Calculated properties

Formula  Symmetry  Functional  Bulk modulus B [GPa]  experimental value
Cd2Zn2PSe2Br  Pc  r2SCAN+rVV10  52  -
PuV2O7  Pa-3  r²SCAN  69  -
W2NiOsB2  Pmn2_1  r²SCAN  348  -
trippkeite copper(II) metaarsenite  -  r²SCAN  35  -
Co3V2O8  R-3m  r2SCAN+U  139  Co3V2O8 (Cmce): bulk modulus = 127 GPa (powder, high-pressure XRD to 9.3 GPa)
ZnSbO3F  Cm  r2SCAN+rVV10  170  -
Rh4Be3  I4/mmm  LDA  256  -
Hf3SeS  P4/nmm  r2SCAN+D4  74  -
Zr7Ni4Pd21  P6_3/mmc  r²SCAN  184  -
CdZnSeS  R3m  r²SCAN  60  -
Ni3SnAs  Pnma  r²SCAN  145  -
kusachiite (bismuth cuprate)  -  r²SCAN  61  -